First-principles data

KNaZnCdBiSb (space group Cm) / DFT (PBEsol) / volume per atom: 29.1 Å^3/atom
NiSbAs (space group Pmn2_1), Sb_Ni^0, 24-atom supercell, referenced to the pure elements / DFT (PBEsol) / defect formation energy: 2.37 eV
CuGaSiSe4 (space group I-4), v_Si^0, 35-atom supercell, referenced to the pure elements / HSE06 hybrid DFT (remark: doubtful: it includes the strain energy of another functional's geometry) / defect formation energy: 2.70 eV
TaMo3 (space group P4/mmm), Ta_Mo^0 (next to 8 Mo), 32-atom supercell, Ta-rich conditions / HSE06 hybrid DFT (remark: doubtful: it includes the strain energy of another functional's geometry) / defect formation energy: -0.64 eV
HfCo4Al3 (space group P4/mmm), Nb_Hf, site fraction 1/4 / r2SCAN+rVV10 / near-Fermi-level density of states (DOS, window half-width ≈ 0.4 eV): 0.401 states/eV per atom / spin polarization near the Fermi level: 48.41 % / total magnetic moment per cell: 6.586 μB / largest local spin magnetic moment μ_spin: 0.620 μB
TiPtAuCu (space group I-4m2) / SG4 / near-Fermi-level density of states (DOS, window half-width ≈ 0.4 eV): 0.805 states/eV per atom
cadmium iodide (CdI2) (space group R-3m), 2D form, 4 monolayers / HISS / calculated direct band gap: 3.876 eV / hole effective mass m_h* harmonically averaged over directions: 0.838 m₀; vs experiment: CdI2 (P63mc): smallest direct gap = 3.8 eV (at an unstated temperature, by optical reflectivity, on a single crystal)
InAlSe2 (space group P-1), (1 0 0) surface, t_film = 14.8 Å / HSE06 hybrid DFT / EA: 3.69 eV
ZrGe2O6 (space group C2/c), V substituting for Zr, 1 in 4 / r2SCAN meta-GGA / calculated largest energy gap near the Fermi level: 1.956 eV / calculated ε(lowest unoccupied) − ε(highest occupied): 0.846 eV
CaNiO3 (space group R-3c) / DFT-LDA (remark: doubtful: it includes the strain energy of another functional's geometry) / formation energy from the elements: -1.88 eV per atom
Hf2Cr3Si (space group P6_3/mmc), Y_Hf, 25% Y doping / SCAN+rVV10 / near-Fermi-level density of states (DOS, window half-width ≈ 0.4 eV): 0.962 states/eV per atom
La3Pd2NiSn3 (space group P31m), Ga substituting for Sn, 1 in 9 / r2SCAN meta-GGA / lattice parameter a: 7.650 Å / c: 4.106 Å / average distance from the dopant site to its 12 nearest neighbors: 3.142 Å / per-atom volume change ΔV/V_0: -1.126 %
Cr2Rh (space group Fd-3m), Mn_Cr, site fraction 1/16 / r2SCAN+rVV10 / near-Fermi-level density of states (DOS, window half-width ≈ 0.4 eV): 0.825 states/eV per atom
La2NBi (space group P4/nmm), (1 0 0) surface, t_film = 7.2 Å / DFT (PBEsol) / surface formation energy: 0.96 J/m^2
RbK2Bi (space group P-6m2), Na substituting for K (next to 3 Bi and 6 K), 1 in 12 / HSE06 hybrid DFT / calculated largest energy gap near the Fermi level: 0.374 eV / calculated ε(lowest unoccupied) − ε(highest occupied): 0.374 eV
GePbC (space group P-3m1), (11-20) surface, t_film = 7.7 Å / DFT (PBEsol) / surface formation energy: 0.89 J/m^2